r2SCAN gives cadmium diarsenide [I4_122] (-1.5% biaxial strain in the (110) plane) (remark: without LO-TO splitting) a maximum zone-center phonon frequency (no LO-TO splitting) of 259 cm⁻¹.

PBEsol gives double perovskite Ba2ScNbO6 (remark: without LO-TO splitting) a maximum zone-center phonon frequency (no LO-TO splitting) of 792 cm⁻¹.

r2SCAN gives ScInN2 [P4/nmm] a direction-averaged hole mass mh (harmonic mean) of 0.508 m0, an arithmetic mean of the Voigt and Reuss shear moduli of 126.9 GPa, a Hill-averaged Young's modulus of 313.6 GPa, a single-crystal elastic constant C11 of 385.5 GPa and a single-crystal elastic constant C12 of 74.63 GPa.

r2SCAN predicts that Y4OS3 [Cmmm] has a λep of 0.653 and a mean free path le of conduction electrons at 300 K of 3.311 nm.

r2SCAN gives Mg2AuAg [P4/mmm] a volume of 17.7 Å3/atom.

vdW-DF gives Mg3Cd2HgS6 [P3m1] (remark: doubtful: it includes the strain energy of another functional's geometry) a formation energy per atom of -1.15 eV atom⁻¹.

HSE06 gives SrGaN [P4/nmm] a bulk modulus of 64 GPa.

HSE06 predicts that Sn4Si3GeSe12 [P1] (remark: doubtful: it includes the strain energy of another functional's geometry) has a SnGeSe3–SnSiSe3 mixing energy (P21/c endmembers as reference) of 3.097 meV/atom.

HSE06+D3 gives ZnPSeS2 [P-1] a volume of 21.2 Å3/atom.

r2SCAN gives Ni6InSb [P-6m2] a computed E_gap of 0.00 eV.

HSE12s gives Li3ClI2 [Imm2] (-0.75% biaxial strain in the (001) plane) a computed E_gap of 5.16 eV.

MACE-MPA-0 (machine-learned potential) gives L12 Pd3Sn [Pm-3m] (+3% biaxial strain in the (110) plane, other dimensions held) an E_strain of 29.00 meV/atom and a mean in-plane stress σ∥ (positive = tensile) of 8.596 GPa.

PBEsol gives B1 titanium carbide a volume of 9.9 Å3/atom. As measured, it has a volume of 10.13 Å³/atom (diffraction).

r²SCAN+D3(BJ) gives VN2F4 [P-1] a net magnetization of 0.14 μB/atom.

PBEsol predicts that ZnTe [F-43m] (+2.25% biaxial strain in the (111) plane) has a lowest optical phonon frequency at Γ (imaginary shown as negative) of 168.6 cm⁻¹, an isotropic average of the lattice thermal conductivity tensor at 300 K of 15.81 W/mK, a phonon thermal conductivity perpendicular to the c-axis at 300 K of 15.13 W/mK, a κL,c(300 K) of 17.17 W/mK and a mean phonon thermal conductivity κph at 300 K, excluding phonon-isotope scattering of 16.43 W/mK. Measurements on unstrained ZnTe (F-43m) find a thermal conductivity of 18 W/(m K) (300 K). Measurements on unstrained ZnTe (cubic, F-43m) find a thermal conductivity of 0.18 W/(cm K) (300 K).

PBEsol predicts that MgBeGe2AsP3 [P1] (remark: doubtful) has an εs of 13.2.